Crystal; Space group; Theory; Average volume per atom [Å^3/atom]; experiment
LaRuGa₆; No. 123; r²SCAN; 18.8; -
MgIrCuGa; No. 216; r²SCAN; 14.0; -
Ca3PdBi3; C2/m; r2SCAN+rVV10; 28.5; -
K₃Mn₂Br₈; No. 166; r2SCAN+U+rVV10; 33.4; -
Cs₃RbK₄Cl₈; No. 166; r2SCAN+rVV10; 34.8; -
RbNp(PO4)2; C2/m; r2SCAN+U; 17.0; -
LiCeIn₂Br₆; No. 14; r2SCAN+U; 32.6; -
HfVGe; No. 139; r²SCAN; 16.6; -
ZnFeO(BO₃); No. 26; r2SCAN+U; 9.7; -
V₂CoPd₆; No. 69; r²SCAN; 14.2; -
CsYVS₄; No. 11; r2SCAN+rVV10; 27.4; -
HfTiCu₂Si₄; No. 99; r²SCAN; 14.3; -
Bi6AtO12; R-3; r2SCAN+rVV10; 15.9; -
K4Cu3F10; I4/mmm; r2SCAN+U; 14.0; -
LiFeBr₄; No. 82; r2SCAN+U+rVV10; 29.6; -
hexagonal TbInO₃; No. 185; r²SCAN; 14.1; volume 14.14 Å³/atom (273 K, diffraction)
CsRb₂Au₃; No. 123; r²SCAN; 35.8; -
Sb₃Te; No. 63; r2SCAN+rVV10; 30.6; -
C₁₃H₁₄Cl₂CoN₂; No. 11; r2SCAN+rVV10; 10.3; -
Ba₂GeSb₂; No. 12; r2SCAN+rVV10; 34.9; -
AmSn(PO₄)₂; No. 12; r²SCAN; 13.5; -
K2NaVOF5; I4mm; r2SCAN+U; 14.1; -
ZrTiAl; No. 63; r²SCAN; 18.6; -
La₂Y₂S₃; No. 12; r2SCAN+rVV10; 25.9; -
La₂Fe₂GeSi; No. 99; r²SCAN; 21.1; -
HfAgSi; No. 187; r²SCAN; 17.0; -
TiAgZn6; Amm2; r²SCAN; 14.9; -
Ti₅Ge₃O; No. 193; r²SCAN; 14.1; -
C₁₀H₁₆N₂O₄; No. 14; r2SCAN+rVV10; 8.7; -
MgNiPt2; P4/mmm; r²SCAN; 14.1; -
Rb₄BiPu₃Se₈; No. 166; r2SCAN+rVV10; 31.7; -
BaSr₂PbS₄; No. 74; r2SCAN+rVV10; 28.4; -